First-principles data

* GeMoSi3Ti [C2], -2.25% biaxial strain in the (001) plane: PET-MAD-S 1.6 (machine-learned potential) energy relative to the unstrained cell 14.30 meV/atom, mean in-plane stress, positive in tension -7.645 GPa
* Ga8Se7Te [P3m1], -0.8% biaxial strain in the (0001) plane: PBE+D3(BJ) volume 25.0 Å³/atom
* orthorhombic F4GdK: PBE+U energy of formation -3.98 eV/atom
* Al8As5P3 [Pm]: GFN1-xTB (tight binding) bulk modulus 69 GPa
* AgCl6InRb2 double perovskite [Fm-3m], -1.5% biaxial strain in the (001) plane: PET-OMat-S+D3(BJ) (machine-learned potential) energy relative to the unstrained cell 2.330 meV/atom, mean in-plane stress, positive in tension -0.931 GPa
* Hf2N5Zr3 [R-3m], -3% biaxial strain in the (0001) plane: GGA-PBE density of states within about 0.2 eV of the Fermi level 0.327 states/eV per atom, energy relative to the unstrained cell 31.98 meV/atom, mean in-plane stress, positive in tension -14.56 GPa
* C2GeSi2Sn [P3m1]: GGA-PBE energy of formation 0.41 eV/atom
* AlGaIn2OS5 [Cm], -3.6% uniaxial strain along [010]: r²SCAN volume 18.9 Å³/atom
* Re2S3Se [P3m1]: LDA (VWN) density of states within about 0.2 eV of the Fermi level 0.749 states/eV per atom
* Bi2FeO6Ru [C2/m]: LDA+U density of states within about 0.2 eV of the Fermi level 0.503 states/eV per atom, spin polarisation near the Fermi level -15.26 %
* DyNi2Si2 [I4/mmm]: AM05+U (remark: doubtful: the cells may be in different spin or electronic states, so their differences needn't come from the stated change) density of states within about 0.2 eV of the Fermi level 0.606 states/eV per atom, spin polarisation near the Fermi level -4.71 %, largest spin moment on one atom 4.988 μB
* tungsten trisulfide [Imma], -1% biaxial strain in the (010) plane: GGA-PBEsol lattice constant a 6.644 Å, lattice constant b 8.198 Å, lattice constant c 5.446 Å, density 6.269 g/cm³, mean distance to the nearest neighbour 2.298 Å, shortest distance from W to its first shell of neighbours 2.338 Å
* NdLaBr4, sheet: GGA-PBEsol lattice constant a 3.646 Å, lattice constant b 7.337 Å, mean distance to the nearest neighbour 3.101 Å, height between the outermost atoms 3.425 Å, shortest distance from Br to its first shell of neighbours 3.101 Å, longest distance from Br to its first shell of neighbours 3.670 Å
* O4TaW [P-6m2]: rVV10 volume 12.2 Å³/atom
* HgMn2Sn [Pmmm]: GGA-PBE (remark: not the ground state) calculated band gap 0.00 eV
* Si4TiW2Zr [Pm]: r²SCAN density of states within about 0.2 eV of the Fermi level 0.599 states/eV per atom
* GePd6Si2 [P-62m]: GGA-PBE density of states within about 0.2 eV of the Fermi level 0.214 states/eV per atom
* N2NbTi [P4/mmm], +1% uniaxial strain along [110], other dimensions held: rev-vdW-DF2 density of states within about 0.2 eV of the Fermi level 0.469 states/eV per atom, mean Fermi velocity 7.782 10⁵ m/s, energy relative to the unstrained cell 1.984 meV/atom, uniaxial stress, positive in tension 6.291 GPa
* O6SiSn2Zr [Amm2]: GGA-PBE volume 13.8 Å³/atom
* Ge2IrNi [Pmc2_1]: r²SCAN density of states within about 0.2 eV of the Fermi level 0.278 states/eV per atom
* BeO2Zn [P3m1]: SevenNet-0 (machine-learned potential) volume 9.6 Å³/atom
* GaIn3N4 [P-43m]: PBE+D3 calculated band gap 0.00 eV
* tetraindium tritelluride [R-3m]: LDA energy of formation -0.25 eV/atom; vs lab value: In4Te3 (Pnnm): formation enthalpy -235.5 kJ/mol (powder, 298.15 K, bomb calorimetry of the reaction with Te to InTe)
* AgCu2Ge [Pm], -4.5% uniaxial strain along [010]: GGA-PBE (remark: doubtful) energy relative to the unstrained cell 6.259 meV/atom